Computed values

## ruthenium osmium silicide RuOsSi4 (space group Cmce, no. 64)
DFT (r2SCAN) results
atomic volume: 14.0 A^3/atom

## LiGeTaWO8 (space group P-421m, no. 113)
DFT (r2SCAN) results
atomic volume: 10.8 A^3/atom

## K8Ba3PbIr4O16 (space group Fmm2, no. 42)
DFT (r2SCAN) results
atomic volume: 17.9 A^3/atom

## hafnium zirconium selenide Hf2ZrSe6 (space group P-3m1, no. 164)
r2SCAN+D4 results
atomic volume: 25.8 A^3/atom

## strontium nickel niobium oxide Sr2NiNbO6 (space group I4/m, no. 87)
DFT (r2SCAN) results
atomic volume: 12.0 A^3/atom

## intermetallic Co2Ni2Pt5 (space group C2/m, no. 12)
DFT (r2SCAN) results
atomic volume: 13.6 A^3/atom

## Bi2OF4 (space group C2/c, no. 15)
r2SCAN+rVV10 results
atomic volume: 13.7 A^3/atom

## BaSrYTaO6 (space group Pc, no. 7)
DFT (r2SCAN) results
atomic volume: 14.6 A^3/atom

## silver tantalum oxide Ag5Ta4O12 (space group F-43m, no. 216)
DFT (r2SCAN) results
atomic volume: 13.6 A^3/atom

## potassium copper antimonide KCu2Sb (space group P-3m1, no. 164)
vdW-DF3-opt2 results
atomic volume: 26.2 A^3/atom

## SrCu6HgIn6O14 (space group R-3, no. 148)
hybrid DFT (HSE06) results
atomic volume: 14.4 A^3/atom

## (NH4)2InCl5·H2O (space group Pnma, no. 62)
r2SCAN+rVV10 results
atomic volume: 12.7 A^3/atom
observed: volume 13.24 Å³/atom (diffraction)

## Ho2GeO5 (space group P21/c)
DFT (r2SCAN) results
atomic volume: 13.2 A^3/atom

## K2Nb6P3S6 (space group Pmc21)
DFT (r2SCAN) results
atomic volume: 19.6 A^3/atom

## BaAg2SiTe4 (space group I222, no. 23)
r2SCAN+rVV10 results
atomic volume: 31.5 A^3/atom

## HfTi2CN2 (space group Immm, no. 71)
DFT (r2SCAN) results
atomic volume: 10.5 A^3/atom

## low-temperature germanium disulfide (space group Fdd2, no. 43)
r2SCAN+rVV10 results
atomic volume: 25.3 A^3/atom
observed: volume 24.82 Å³/atom (diffraction)

## La3IrC4 (space group C2/m)
r2SCAN+rVV10 results
atomic volume: 17.8 A^3/atom

## Zr6GeSi (space group P-4, no. 81)
DFT (r2SCAN) results
atomic volume: 20.9 A^3/atom

## Al3Si7C8N2 (space group P-4m2, no. 115)
DFT (r2SCAN) results
atomic volume: 10.5 A^3/atom

## CaMgSi2N4 (space group Pc, no. 7)
r2SCAN+rVV10 results
atomic volume: 11.5 A^3/atom

## K2PtP2 (space group Cmcm)
r2SCAN+rVV10 results
atomic volume: 24.0 A^3/atom

## cesium titanium gallium antimonide CsTi3GaSb4 (space group P6/mmm, no. 191)
r2SCAN+rVV10 results
atomic volume: 28.3 A^3/atom

## Mn2TaAl (space group Fm-3m)
DFT (r2SCAN) results
atomic volume: 14.5 A^3/atom